Calculated properties

Zr5Pb3 [P6_3/mcm] | PBE+D3 | average volume per atom: 23.0 Å³/atom [experimental value: volume = 23.04 Å³/atom (diffraction)]
L12 YPt3 | BLYP | lattice parameter a: 4.207 Å [experimental value: a = 4.069 Å (diffraction)]
NaGe3P3 [Pmc2_1] | PBE0 | lattice parameter a: 3.621 Å | b-axis lattice constant: 8.448 Å | c: 10.456 Å [experimental value: a = 3.628, b = 8.407, c = 10.332 Å (93 K, diffraction, on the paper's own axes)]
K3SmAs2S8 [C2/c] | r2SCAN-L | ΔEf: -1.04 eV atom⁻¹